Ti₄Cu₃Pb₂ (space group I4/mmm, no. 139) | a learned potential, on a structure that the potential relaxed and DFT didn't | volume by a learned potential, on a structure that it relaxed and DFT didn't: 17.92 Å³ per atom | formation energy by a learned potential, on a structure that it relaxed and DFT didn't: 0.000 eV per atom | energy above rivals by a learned potential, on a structure that it relaxed and DFT didn't: 120 meV per atom
(As4SeS2)(As4S3)2 (space group P-1) | r²SCAN+rVV10 | formation energy: -0.11 eV/atom
MgCd₂ZnTe₄ (space group I4̄, no. 82) | DFT-r2SCAN | magnetic moment: 0.00 μB/atom
calcite-type AlBO3 (space group R-3c) | DFT-r2SCAN | density: 3.60 g/cm³ | cohesive energy: 6.62 eV/atom
Tl₄Pa₅O₁₅ (space group P4/mmm, no. 123) | DFT-r2SCAN | volume: 17.2 Å³/atom
Tl3NbS4 (space group Fdd2) | r²SCAN+rVV10 | magnetic moment: 0.00 μB/atom
Ag₂CdO₄ (space group I4₁/amd, no. 141) | derived from a search for surface states (r²SCAN) | share of the crystal's semilocal gap that the face keeps: 76 %
LaMnSi (space group Pnma) | DFT-HSE06 (remark: the magnetic order is undecided) | largest atomic moment: 4.23 μB | magnetisation: 0.00 T | lead of parallel spins over the best other order: -31 meV per magnetic atom [expt.: LaMnSi (P4/nmm): ordered moment = 3.27 μB (powder, for Mn, 1.4 K, neutron diffraction); LaMnSi (PbFCl type, P4/nmm): saturation moment per atom = 0.08 μB]
CeZr₂CN₂ (space group C2/m, no. 12) | DFT-PBEsol | mean surface energy of the equilibrium shape: 1.27 J/m² | share of the equilibrium shape on its main form of face: 59 % | flatness of the equilibrium shape: 1.41 | elongation of the equilibrium shape: 1.02 | sphericity of the equilibrium shape: 0.79 | formation energy of a 5 nm particle: -1.316 eV per atom
BaSrAlTaO₆(112̄0) (space group P6₃/mmc, no. 194) | DFT-r2SCAN | surface energy: 1.52 J/m2
Rh₄CdZnTe₂(001) (space group I4/mmm, no. 139) | DFT-r2SCAN | surface energy: 0.08 J/m2
NiGe₂F₆ (space group Pa3̄, no. 205) | harmonic phonons (r²SCAN+U, with PBEsol+U's Born charges) | lowest optical phonon at Γ (negative if imaginary) by r2SCAN+U: 53 cm⁻¹ | highest phonon at Γ without the LO shift by r2SCAN+U: 544 cm⁻¹ | lowest phonon among the waves that double the cell (negative if imaginary) by r2SCAN+U: 38 cm⁻¹ | most imaginary phonon (negative, or 0 if there is none) by r2SCAN+U: 0 cm⁻¹ | top of the phonon spectrum by r2SCAN+U: 551 cm⁻¹ | mean phonon frequency by r2SCAN+U: 254 cm⁻¹
Ni₄Al₃Si (space group P3̄m1, no. 164) | DFT-r2SCAN | formation energy: -0.56 eV/atom
B11N10 (space group P2/m), no spin | DFT-r2SCAN | formation energy: -1.21 eV/atom
CaTe₂O₅ (space group P2₁/c, no. 14) | DFT-r2SCAN | density: 4.56 g/cm³ | energy above competing phases: -15 meV/atom | cohesive energy: 4.36 eV/atom
As₉S₇ (space group P1, no. 1) | r²SCAN+rVV10 | volume: 25.4 Å³/atom
orthorhombic silver aluminate, neutral O monovacancy, at the O-rich extreme | DFT-r2SCAN | formation energy: 4.54 eV
Hf₂GeTe₂ (space group Pnma, no. 62) | r²SCAN+D4 | shear modulus: 41 GPa | Young's modulus: 105 GPa
Ba3Zr2O7 (space group I4/mmm) | DFT-HSE06 | theoretical band gap: 4.68 eV
alpha-PbO2-type tin dioxide (space group Pbcn, no. 60) | a fit to the RPA's screening (on r²SCAN's bands) | inverse range of the screening: 1.45 Å⁻¹
KY₂AuO₅ (space group P4/mbm, no. 127) | DFT-r2SCAN | hole self-trapping energy: 0.49 eV | depth of the self-trapped hole's level: 1.29 eV
LaBN₂ (space group P1̄, no. 2) | DFT-r2SCAN | density: 5.78 g/cm³ | energy above competing phases: -12 meV/atom | cohesive energy: 6.49 eV/atom
Th₂GeTe(0001) (space group R3̄m, no. 166) | DFT-PBEsol | work function: 4.27 eV
NaSrHO (space group P4/nmm, no. 129) | DFT-r2SCAN | shear modulus: 38 GPa | Young's modulus: 91 GPa